Within r²SCAN, the (201) face of epsilon-Ag3Sn is found to have a WF of 4.3 eV.

Within r²SCAN, LaNiZnGe2 (I4mm) is found to have a computed VBM–CBM gap of 0.0 eV.

Within r²SCAN, Y2Co2I (Cmmm, no. 65) is found to have a cell volume per atom of 23 Å^3/atom.

Ti3CuC2 MAX phase was studied in r²SCAN (remark: the magnetic order is undecided), where its magnetization M equals 0.1 μ_B/atom.

Within GGA-PBE, Ba2Sr2Cu13 (P6/mmm, no. 191) is found to have a density ρ of 5.32 g/cc, an E_coh of 3.12 eV/atom and a DOS at the Fermi level of 0.48 per eV per atom.

Si: the Si(001) surface with 1 Cl and 2 F added, and 1 Si removed, structure ce1566 was studied in PBEsol, where its E_rel (start = 0) equals 0.02 eV.

PdHg2 (P-3m1, no. 164) was studied in r²SCAN, where its heat of formation equals 0.0 eV/atom.

LiEuPt2P2 (P-3m1) was studied in r²SCAN, where its heat of formation equals -1.0 eV/atom.

Within GGA-PBE, LiW2P3 (P63/mmc, no. 194) (spin polarization neglected) is found to have a density ρ of 8.35 g/cc, an E_coh of 5.28 eV/atom and a DOS at the Fermi level of 0.35 per eV per atom.

The H interstitial (H_i) in barium thioaluminate (Cccm, no. 66) was studied in r2SCAN, against HSE06's band edges, where its depth of the hydrogen interstitial donor level below the conduction band edge equals 2.20 eV, its acceptor ionization energy equals 2.63 eV and its ionization energy of the deepest defect level, measured from the nearer band edge equals 2.20 eV.

TlSbF8 (P-1, no. 2) was studied in HSE, where its computed lowest direct bandgap equals 5.18 eV.

Li2Ni2O3 (R-3m, no. 166) was studied in r²SCAN, where its density ρ equals 5.03 g/cc, its energy relative to competing phases equals 29 meV atom⁻¹ and its E_coh equals 4.50 eV/atom.

Within an estimate of Ce³⁺'s light (PBEsol ΔSCF and a learned potential's force constants), Sr3AlO4F (I4/mcm, no. 140) is found to have an estimated Ce³⁺ Stokes shift of 0.16 eV and an estimated FWHM of each of the two Ce³⁺ emission bands at 300 K of 164 meV.

NiAs-type cobalt monoantimonide was studied in r²SCAN, where its heat of formation equals 0.0 eV/atom. Experimentally, it has a formation enthalpy of -41.8 kJ/mol (γ).

Within r²SCAN, TlGdO2 (R-3m, no. 166) is found to have a computed lowest direct bandgap of 1.89 eV.

Within r²SCAN, the H interstitial (H_i) in LuNiIn (P-62m, no. 189) is found to have a binding energy for single-H insertion of 0.81 eV, a ΔV_rel(H_i) of 1.7 Å³ and a Δμ_tot of the cell upon incorporation of a single H atom of 0.00 μ_B.

K2SiCl6 (Fm-3m, no. 225) was studied in evGW0, where its computed VBM–CBM gap equals 6.5 eV.

Within HSE, Cs3As2I9 (P-3m1, no. 164) is found to have a computed lowest direct bandgap of 1.95 eV.

Within PBEsol, SiC: 4H-SiC with 2 N and 1 O added, and 1 C and 1 Si removed, in charge state −1, structure c67335 is found to have an E_rel (start = 0) of -3.12 eV.

Os2B3 (P63/mmc, no. 194) was studied in r²SCAN, where its magnetization M equals 0.0 μ_B/atom.

Na3GaF6 (R3) was studied in r²SCAN, where its incompressibility equals 53 GPa.

BiAsO4 (I41/a) was studied in r2SCAN+D4, where its cell volume per atom equals 13 Å^3/atom. Experimentally, it has a volume of 12.58 Å³/atom (diffraction).

Li2TiTeO6 (Pnn2, no. 34) was studied in r²SCAN, where its density ρ equals 4.53 g/cc, its energy relative to competing phases equals -15 meV atom⁻¹ and its E_coh equals 4.90 eV/atom.

cubic cesium lead bromide (Pm-3m, no. 221) was studied in r2SCAN+rVV10, where its density ρ equals 4.72 g/cc, its energy relative to competing phases equals 34 meV atom⁻¹ and its E_coh equals 3.11 eV/atom. Measurements on CsPbBr3 (orthorhombic, Pnma) find a density of 4.86 g/cm³.